WNi2 [Cmcm]; SevenNet-0 (machine-learned potential); volume: 12.5 Å³/atom
Y4Ru2Zn2BC [P4/mmm], 1 + 1 superlattice; r2SCAN; volume: 19.5 Å³/atom
Mo2NiPt [P2/m], 4 + 4 superlattice; HSE06; volume: 13.9 Å³/atom
orthorhombic Ta2Zn3Pt3 [Pmc2_1, orthorhombic], superlattice with a 2 + 2 repeat; MACE-MPA-0 (machine-learned potential); volume: 15.8 Å³/atom
CdCN2 [R-3m]; PET-MAD-S 1.6 (machine-learned potential); volume: 13.2 Å³/atom; vs measured: volume = 13.10 Å³/atom (diffraction)
cubic AlTe [Fm-3m, cubic]; PBEsol; volume: 24.2 Å³/atom
tetragonal CeCoSiH [P4/nmm, tetragonal]; PBEsol; volume: 13.8 Å³/atom
monoclinic CaCuAuSn2 [P2/m, monoclinic], superlattice with a 1 + 1 repeat; PET-MAD-S 1.6 (machine-learned potential); volume: 22.9 Å³/atom